ZrWN in P3m1, with the lattice vectors of TiWN; DFT-PBEsol; mean distance to the nearest neighbour: 2.075 Å; mean distance from the Zr site to its 3 nearest neighbours: 2.140 Å
VAs in P6_3/mmc, with the lattice vectors of VP; DFT-PBEsol; mean distance to the nearest neighbour: 2.369 Å; mean distance from the As site to its 6 nearest neighbours: 2.369 Å
rock-salt PbSe, -2.4% (001) biaxial strain, out-of-plane dimension fixed; DFT-PBEsol; mean distance to the nearest neighbour: 2.976 Å; shortest distance from Pb to its first shell of neighbours: 2.976 Å; longest distance from Pb to its first shell of neighbours: 3.049 Å
PbAs2O6 in P-31m, with the lattice vectors of PbSb2O6; DFT-PBEsol; mean distance to the nearest neighbour: 2.025 Å; mean distance from the As site to its 6 nearest neighbours: 1.946 Å
D022 NbAl3 in I4/mmm, +2% strain along [110], no Poisson relaxation; DFT-PBEsol; mean distance to the nearest neighbour: 2.704 Å; shortest distance from Al to its first shell of neighbours: 2.704 Å; longest distance from Al to its first shell of neighbours: 2.884 Å
TaAl3 in Cmmm, with the lattice vectors of TaW3; DFT-PBEsol; mean distance to the nearest neighbour: 2.735 Å; mean distance from the Al site to its 8 nearest neighbours: 2.761 Å
ordered Sc0.5Al0.5N in P-4m2, with the lattice vectors of GaAlN2; DFT-PBEsol; mean distance to the nearest neighbour: 1.888 Å; mean distance from the Sc site to its 4 nearest neighbours: 1.996 Å
RbBiS2 in R-3m, with the lattice vectors of KBiS2; DFT-PBEsol; mean distance to the nearest neighbour: 2.908 Å; mean distance from the Rb site to its 6 nearest neighbours: 3.185 Å
HfC in Fm-3m, on the lattice of NbC; DFT-PBEsol; mean distance to the nearest neighbour: 2.225 Å; mean distance from the Hf site to its 6 nearest neighbours: 2.225 Å
rock-salt CaSe in Fm-3m, +2.4% (001) biaxial strain, out-of-plane dimension fixed; DFT-PBEsol; mean distance to the nearest neighbour: 2.931 Å; shortest distance from Ca to its first shell of neighbours: 2.931 Å; longest distance from Ca to its first shell of neighbours: 3.002 Å
PdNiSi4 in P4/mmm, with the lattice vectors of CoNiSi4; DFT-PBEsol; mean distance to the nearest neighbour: 2.276 Å; mean distance from the Pd site to its 8 nearest neighbours: 2.362 Å
BeF2 in P6_222; DFT-r2SCAN (remark: doubtful); mean distance to the nearest neighbour: 1.545 Å; lattice constant a: 4.864 Å; vs experiment: a = 4.9, c = 5.38 Å (diffraction)
rutile SnO2 in P42/mnm, -2.4% biaxial strain in the (001) plane, other dimensions held; DFT-PBEsol; mean distance to the nearest neighbour: 2.018 Å; shortest distance from O to its first shell of neighbours: 2.018 Å; longest distance from O to its first shell of neighbours: 2.055 Å
TiPt2 in Cmmm, with the lattice vectors of TiAl2; DFT-PBEsol; mean distance to the nearest neighbour: 2.748 Å; mean distance from the Pt site to its 12 nearest neighbours: 2.800 Å
hcp Lu, +3% (0001) biaxial strain, out-of-plane dimension fixed; DFT-PBEsol; mean distance to the nearest neighbour: 3.371 Å; shortest distance from Lu to its first shell of neighbours: 3.371 Å; longest distance from Lu to its first shell of neighbours: 3.549 Å
rutile MgF2 in P4_2/mnm, +2% strain along [001], no Poisson relaxation; DFT-PBEsol; mean distance to the nearest neighbour: 1.996 Å; shortest distance from F to its first shell of neighbours: 1.996 Å; longest distance from F to its first shell of neighbours: 2.024 Å
CaSnF6 in Fm-3m, on the lattice of CaPbF6; DFT-r2SCAN; mean distance to the nearest neighbour: 2.035 Å; mean distance from the Sn site to its 6 nearest neighbours: 1.994 Å
PtCu2 in Fd-3m, with the lattice vectors of MgCu2; DFT-PBEsol; mean distance to the nearest neighbour: 2.596 Å; mean distance from the Pt site to its 16 nearest neighbours: 2.910 Å
HfTaCN in P3m1, with the lattice vectors of HfZrCN; DFT-PBEsol; mean distance to the nearest neighbour: 2.268 Å; mean distance from the Ta site to its 6 nearest neighbours: 2.267 Å
Ti2AlN MAX phase, -3% (0001) biaxial strain, out-of-plane dimension fixed; DFT-PBEsol; mean distance to the nearest neighbour: 2.215 Å; shortest distance from N to its first shell of neighbours: 2.030 Å; longest distance from N to its first shell of neighbours: 2.030 Å
SrBr2 in Fm-3m, with the lattice vectors of SrCl2; DFT-PBEsol; mean distance to the nearest neighbour: 2.994 Å; mean distance from the Br site to its 4 nearest neighbours: 2.994 Å
LaCdGe in P63/mmc, on the lattice of LaAuGe; DFT-PBEsol; mean distance to the nearest neighbour: 2.810 Å; mean distance from the Cd site to its 3 nearest neighbours: 2.585 Å
Sc3AlC in Pm-3m, with the lattice vectors of Ti3AlC; DFT-PBEsol; mean distance to the nearest neighbour: 2.242 Å; mean distance from the Sc site to its 2 nearest neighbours: 2.071 Å
A15-type V3Ge, with the lattice vectors of V3Si; DFT-PBEsol; mean distance to the nearest neighbour: 2.393 Å; mean distance from the Ge site to its 12 nearest neighbours: 2.599 Å
ScC2 in P6/mmm, on the lattice of ScB2; DFT-r2SCAN; mean distance to the nearest neighbour: 2.056 Å; mean distance from the C site to its 3 nearest neighbours: 1.817 Å
ZrSiC2 in P3m1, +2.4% uniaxial strain along [11-20], other dimensions held; DFT-r2SCAN; mean distance to the nearest neighbour: 1.959 Å; shortest distance from Si to its first shell of neighbours: 1.858 Å; longest distance from Si to its first shell of neighbours: 2.054 Å
MgRh2O4 in Fd-3m, with the lattice vectors of MgAl2O4; DFT-PBEsol; mean distance to the nearest neighbour: 1.888 Å; mean distance from the Rh site to its 6 nearest neighbours: 1.970 Å
ScGaAlN3 in P3m1, with the lattice vectors of ScInAlN3; DFT-PBEsol; mean distance to the nearest neighbour: 2.177 Å; mean distance from the Ga site to its 6 nearest neighbours: 2.205 Å
Zr2N2S in P-3m1, +2% biaxial strain in the (0001) plane, other dimensions held; DFT-PBEsol; mean distance to the nearest neighbour: 2.288 Å; shortest distance from N to its first shell of neighbours: 2.150 Å; longest distance from N to its first shell of neighbours: 2.159 Å
Li2CN2 in I4/mmm, +2% strain along [001], no Poisson relaxation; DFT-PBEsol; mean distance to the nearest neighbour: 1.572 Å; shortest distance from Li to its first shell of neighbours: 2.075 Å; longest distance from Li to its first shell of neighbours: 2.075 Å
MoB in P-6m2, with the lattice vectors of MoC; DFT-PBEsol; mean distance to the nearest neighbour: 2.182 Å; mean distance from the B site to its 6 nearest neighbours: 2.182 Å
SiC in Cmmm, +6.75% shear deformation between [010] and [100]; r²SCAN+D3(BJ); mean distance to the nearest neighbour: 1.621 Å; shortest distance from C to its first shell of neighbours: 1.371 Å; longest distance from C to its first shell of neighbours: 1.371 Å